DFT results

Within r2SCAN meta-GGA, the (01-15) face of Li3Ga2 (R-3m) is found to have a specific surface energy of 0.82 J/m2. MgRhO3 (P21/m) was studied in r2SCAN meta-GGA, where its modulus of elasticity in shear equals 41 GPa and its modulus of elasticity equals 116 GPa. Within HSE06 hybrid DFT, VSCl (Pmmn) is found to have a calculated smallest valence-to-conduction band separation at the same k-point of 1.84 eV. The (1 0 0) face of Hf (Im-3m) was studied in the study of adsorption in HSE06+D4 (starting from r2SCAN's structures), where its adsorption energy ΔE_H calculated with HSE06+D4 equals -0.99 eV. C_i in Al4Si (I4/m) was studied in r2SCAN meta-GGA, where its C binding energy (one added atom) equals -1.42 eV, its relaxation volume of one C interstitial equals 11.9 Å3 and its difference in total cell magnetic moment (with minus without one interstitial C atom) equals 0.00 Bohr magnetons. Within r2SCAN+U, BaYFeO4 (Pnma) is found to have a V/N of 13.8 Å^3/atom. Experimentally, BaYFeO4 (Pnma) has a volume of 13.70 Å³/atom (295 K, diffraction). Within the study of a defect (r2SCAN, against HSE06's band edges), vanadium incorporated on the Cu sublattice in Cu2GeTeS2 (Imm2) is found to have a ΔEf of the defect at midgap under optimal growth conditions for its formation of 1.88 eV. Within DFT (PBEsol), the (11-22) face of Zr9O2N4 (P-3c1) is found to have a specific surface energy of 2.18 J/m2. Y18Cu6TiSi5S42 (R3) was studied in r2SCANh, where its net magnetization equals 0.00 μ_B/atom. Os3PtAl4 (Pmmm) was studied in RPA on RPBE's orbitals, for r2SCAN's lowest face, where its surface formation energy calculated within the random-phase approximation (RPA) equals 2.57 J/m2. Within r2SCAN meta-GGA, Zr2Ir (I4/mcm) is found to have a compression modulus of 140 GPa. TaNi5Cu2 (I4/mmm) was studied in r2SCAN meta-GGA, where its elongation of the Wulff shape equals 1, its degree of flatness of the equilibrium particle shape equals 1.22, its mean specific surface energy of the Wulff polyhedron equals 2.251 J/m2, its formation energy ΔEf for a 5 nm crystallite equals 0.058 eV atom⁻¹ and its sphericity of the Wulff shape equals 0.93. Within r2SCAN meta-GGA, Ag16Cu8PdO4(PO4)7 (P1) (remark: the magnetic order is undecided) is found to have a net magnetization of 0.02 μ_B/atom. Within r2SCAN meta-GGA, the (130) surface of Zr3NiN (Cmcm) (no spin) is found to have a specific surface energy of 1.87 J/m2. Zr13Zn2 (P-1) was studied in r2SCAN meta-GGA, where its net magnetization equals 0.00 μ_B/atom. The (0 1 0) face of Co2P2O7 (P21/c) was studied in r2SCAN+U+rVV10, where its E_vac − E_VBM equals 7.27 eV. Within r2SCAN+rVV10, SrBi5O9 (P1) is found to have a modulus of elasticity in shear of 23 GPa and a modulus of elasticity of 61 GPa. Within r2SCAN+rVV10, the (110) surface of Na2SrI4 (Cmmm) (remark: may be polar) is found to have a specific surface energy of 0.53 J/m2. Within r2SCAN meta-GGA, YWO4 (Cmmm) is found to have a maximum local magnetic moment of 0.39 Bohr magnetons, a μ0M of 0.00 T and a ferromagnetic stabilization energy relative to the lowest competing magnetic order of -7 meV per magnetic atom. The (1 1 0) face of Sr3ZnON2 (P4/mmm) was studied in r2SCAN meta-GGA, where its E_vac − E_VBM equals 2.92 eV. The (1 1 2) face of LaZn2Al2 (I4/mmm) was studied in r2SCAN meta-GGA, where its WF equals 3.67 eV. Within r2SCAN+rVV10, the (1 0 5) face of Sr3SiCl2 (Immm) is found to have a specific surface energy of 0.44 J/m2. MgHf3N4 (R-3m) was studied in r2SCAN meta-GGA, where its V/N equals 11.4 Å^3/atom. Within r2SCAN+rVV10, Ag2CdSnSe3S (Cm) is found to have a V/N of 26.6 Å^3/atom. Mn7Sb10O18Cl8 (P-1) was studied in r2SCAN+U+rVV10, where its E_f equals -1.64 eV atom⁻¹. InSn2Sb (I-42d) was studied in r2SCAN+rVV10, where its E_f equals 0.01 eV atom⁻¹. defect chalcopyrite CdGa2Se4 (I-4) was studied in HSE06 hybrid DFT, where its calculated electronic band gap equals 2.40 eV. Experimentally, CdGa2Se4 (I-4) has a band gap of 2.43 eV (defect chalcopyrite, 298 K). TlScO2 (Pmmn) was studied in rev-vdW-DF2, where its V/N equals 16.6 Å^3/atom. The (1 0 0) face of PbMgI4 (P2/m) was studied in HSE06, as a correction to r2SCAN+rVV10, where its E_vac − E_VBM (HSE06) equals 6.27 eV and its EA (HSE06, most stable surface) equals 3.02 eV. Within r2SCANh, Ba2InSbSe5 (Cmc21) is found to have a net magnetization of 0.00 μ_B/atom. Within r2SCAN meta-GGA, Cl_i in Zr2Ta2C3 (C2/m) is found to have a Cl binding energy (one added atom) of -1.59 eV, a relaxation volume of one Cl interstitial of 12.7 Å3 and a difference in total cell magnetic moment (with minus without one interstitial Cl atom) of 0.00 Bohr magnetons. Within r2SCAN meta-GGA, La32N31Se (Pm-3m) is found to have a V/N of 18.9 Å^3/atom.